* CuAlTeS (space group I2₁2₁2₁): r2SCAN+rVV10 average electron effective mass 0.27 m_e
* Hg₃Cd₈ReTe₁₂ (space group P1): r2SCAN+rVV10 maximum local magnetic moment 2.95 μB, magnetization 0.07 T
* RbSbS₃ (space group P2₁): r2SCAN+rVV10 volume 29.4 A^3/atom
* Ca₄CuGa₃ (space group Pmm2): r2SCAN+rVV10 volume 25.2 A^3/atom
* Cs₃MnCl₅ (space group I4/mcm): r2SCAN+U+rVV10 (remark: the magnetic order is undecided) maximum local magnetic moment 4.30 μB, magnetization 0.00 T, lowest energy among non-FM spin configurations, referenced to FM 0.0 meV per magnetic atom
* NiAl₂S₄ (space group P3̄m1): r2SCAN+U+rVV10 (remark: the magnetic order is undecided) total magnetic moment per atom 0.29 μB/atom
* CuMo17N36 (space group R3m): r2SCAN meta-GGA (remark: the magnetic order is undecided) maximum local magnetic moment 0.29 μB, magnetization 0.02 T, unsigned degree of spin polarisation at EF 91 %
* CaEu₂Zn (space group P4/mmm): r2SCAN+rVV10 equilibrium crystal shape (ECS) elongation 1, flatness of the equilibrium crystal habit 1.19, area-weighted mean surface energy from the Wulff construction 0.709 J m⁻², formation energy ΔEf for a 5 nm crystallite 0.038 eV per atom, particle sphericity from the Wulff construction 0.95
* Er₄P₃Te (space group P6₃/mmc): r2SCAN meta-GGA modulus of rigidity (G) 61 GPa, Young's modulus (Y) 149 GPa
* Zr2Pt (space group I4/mcm), (321) surface: r2SCAN meta-GGA workfunction 3.75 eV
* Ba₁₆ThTi₇Se₃₂ (space group Cm): HSEsol calculated band gap in the presence of spin-orbit coupling 2.41 eV, volumetric mass density 5.03 g/cm3, decomposition energy (negative if stable) 44 meV atom⁻¹
* Hf3Cu2Ga3 (space group Cmcm): r2SCAN meta-GGA bulk modulus B 141 GPa
* TiPd₅Si (space group P4/mmm): r2SCAN+rVV10 equilibrium crystal shape (ECS) elongation 1, flatness of the equilibrium crystal habit 1.03, area-weighted mean surface energy from the Wulff construction 2.042 J m⁻², formation energy ΔEf for a 5 nm crystallite -0.458 eV per atom, particle sphericity from the Wulff construction 0.95
* rocksalt TbSe (space group Fm3̄m), neutral V_Se, Se-rich: r2SCAN+rVV10 formation enthalpy 4.45 eV
* Mo₂BC(101) surface (space group Cmcm): DFT (PBEsol) surface energy σ 2.15 J m⁻²
* ZnBeS₂ (space group I4̄2d): r2SCAN meta-GGA volume 16.8 A^3/atom
* Hf₂TiN₃ (space group P3̄m1): OFR2 volume 10.8 A^3/atom
* CaPdHg₅(102) surface (space group P4/mmm): r2SCAN meta-GGA workfunction 3.81 eV
* Bi12MnIn3O28 (space group P1): r2SCAN meta-GGA (remark: the magnetic order is undecided) total magnetic moment per atom 0.05 μB/atom
* Mg₃Pt₂Al (space group Fd3̄m): r2SCAN meta-GGA volume 17.2 A^3/atom; vs experiment: volume = 17.12 Å³/atom (diffraction)
* Sm₂Pd₂In (space group P4/mbm): r2SCAN meta-GGA volumetric mass density 9.12 g/cm3, decomposition energy (negative if stable) -17 meV atom⁻¹, DOS at EF 0.54 per eV per atom
* Sc2MnOs3 (space group P63/mmc): r2SCAN meta-GGA volumetric mass density 12.17 g/cm3, decomposition energy (negative if stable) -21 meV atom⁻¹, cohesive energy per atom 6.37 eV per atom, DOS at EF 0.77 per eV per atom
* Pr₁₇Dy₆ScO₃₆ (space group P1): GW (G₀W₀@r2SCAN) (remark: 4f levels left out) calculated VBM–CBM gap 5.75 eV
* Tl₂Mg₃Cl₈ (space group C2/m): r2SCAN+rVV10 modulus of rigidity (G) 8 GPa, Young's modulus (Y) 21 GPa
* Cd₄TeSeS₂ (space group I4̄): r2SCAN+rVV10 volumetric mass density 5.34 g/cm3, decomposition energy (negative if stable) 16 meV atom⁻¹, cohesive energy per atom 2.77 eV per atom
* Sc₄AgS₂ (space group Cmcm): r2SCAN meta-GGA volumetric mass density 4.19 g/cm3, decomposition energy (negative if stable) 7 meV atom⁻¹, cohesive energy per atom 4.86 eV per atom, DOS at EF 0.48 per eV per atom
* Pd₂SnSb (space group P6̄m2): r2SCAN meta-GGA volume 20.3 A^3/atom
* GaSn₂Bi (space group I4̄2d): r2SCAN meta-GGA total magnetic moment per atom 0.00 μB/atom
* Hf₁₁N₁₂ (space group P1̄): r2SCAN meta-GGA γ (most stable face and termination) 1.47 J m⁻², work function of the most stable termination of the lowest-energy surface 2.22 eV
* Magnéli phase V5O9 (space group P-1): r2SCAN meta-GGA formation enthalpy -2.67 eV per atom; vs experiment: formation enthalpy = -3393 kJ/mol (powder, 298.15 K, combustion calorimetry)
* Cu₂MnTe₂ (space group R3̄m): r2SCAN meta-GGA maximum local magnetic moment 4.28 μB, magnetization 0.00 T, lowest energy among non-FM spin configurations, referenced to FM -38 meV per magnetic atom
* KC3O4N3 (space group P21/m): HSE06 hybrid DFT calculated VBM–CBM gap 4.16 eV